First-principles data

Calculations on Ba2WAuO6 (C2/m, #12) with r2SCAN meta-GGA yield a cell volume per atom of 15.2 Å^3/atom.
Calculations on Zr2OsCo (R-3m, #166) with HSE06 hybrid DFT (remark: not the ground state) yield a cell volume per atom of 17.3 Å^3/atom.
With DFT-LDA, we obtain for Rb2SnH5F (I4mm) a cell volume per atom of 15.5 Å^3/atom.
With EAM (force field), we obtain for AgAu (R-3m, #166) a cell volume per atom of 16.8 Å^3/atom.
With MACE-MPA-0 (machine-learned potential), we obtain for In3AsSb2 (P-3m1, #164) (P-3m1 configuration, 17% heteroatomic pairs) a cell volume per atom of 26.9 Å^3/atom.
Calculations on YPd6Sb (P4/mmm) (+2.4% uniaxial strain along [001]) with DFT (PBEsol) yield a cell volume per atom of 16.3 Å^3/atom.
With MACE-MPA-0+D3(BJ) (machine-learned potential), we obtain for C2H6Zn (P21/c) (at 8 GPa) (remark: doubtful: it relaxed to a cell whose proportions differ from the given one's by over 8%) a cell volume per atom of 7.7 Å^3/atom.
With DFT (PBEsol), we obtain for Mn3FePd4 (P4/mmm, #123) (remark: not the ground state) a cell volume per atom of 14.1 Å^3/atom.
Calculations on Sc3Pd2Hg (P4/mmm, #123) with HSE12s yield a cell volume per atom of 19.2 Å^3/atom.
With DFT (PBEsol), we obtain for Ru2Pt4CoCu (C222) a cell volume per atom of 13.6 Å^3/atom.
With r2SCAN+D3(BJ), we obtain for TaSn2Se6 (C2/m, #12) a cell volume per atom of 25.9 Å^3/atom.
Calculations on Hf3Ta2SbN6 (P3m1, #156) with DFT (PBEsol) yield a cell volume per atom of 11.8 Å^3/atom.
With r2SCAN meta-GGA, we obtain for Gd2S3-type yttrium(III) oxide ((001)-plane biaxial strain: -0.8%) a cell volume per atom of 12.7 Å^3/atom. Experiment gives unstrained Y2O3 (Ia-3) a volume of 14.90 Å³/atom (295 K, diffraction).
Calculations on C23H11F5O2S2 (P-1, #2) (at 1.5 GPa) with PET-OMat-S+D3(BJ) (machine-learned potential) yield a cell volume per atom of 9.8 Å^3/atom. When C23H11F5O2S2 (P-1) at ambient pressure is measured, the volume is 11.21 Å³/atom (293 K, diffraction).
Calculations on CrNi6Pb (P4/mmm, #123) with DFT (PBEsol) yield a cell volume per atom of 11.9 Å^3/atom.
With MACE-MPA-0 (machine-learned potential), we obtain for Lu2O2Cl5 (Cmmm, #65) a cell volume per atom of 26.1 Å^3/atom.
Calculations on Cu2NiSn (P4/mmm, #123) (uniaxial [110] strain of -4.5%) with r2SCAN+rVV10 yield a cell volume per atom of 13.0 Å^3/atom. Experimentally, unstrained Cu2NiSn (Fm-3m) has a volume of 13.26 Å³/atom (diffraction).
With DFT (PBEsol), we obtain for Ca2ScVO6 (P4/mmm, #123) a cell volume per atom of 11.8 Å^3/atom.
With PET-MAD-S 1.6 (machine-learned potential), we obtain for Mo3NbAl2N2 (P3m1, #156) a cell volume per atom of 12.9 Å^3/atom.
With DFT (PBEsol), we obtain for Cs2CaCd2S4 (C2/m, #12) a cell volume per atom of 28.0 Å^3/atom.
With PET-OMAD-S (machine-learned potential), we obtain for ScAuIn5 (P4/mmm, #123) (uniaxial [001] strain of -3%) a cell volume per atom of 22.8 Å^3/atom.
With DFT (PBEsol), we obtain for Sc5GeSeS4 (C2/m, #12) ((010)-plane biaxial strain: +1.2%) a cell volume per atom of 19.9 Å^3/atom.
With r2SCAN meta-GGA, we obtain for Co4NiAg3 (R-3m, #166) a cell volume per atom of 13.4 Å^3/atom.
Calculations on CuO (Cmce) with DFT (PBEsol) yield a cell volume per atom of 10.1 Å^3/atom. In the lab, CuO (C2/c) shows a volume of 10.13 Å³/atom (diffraction).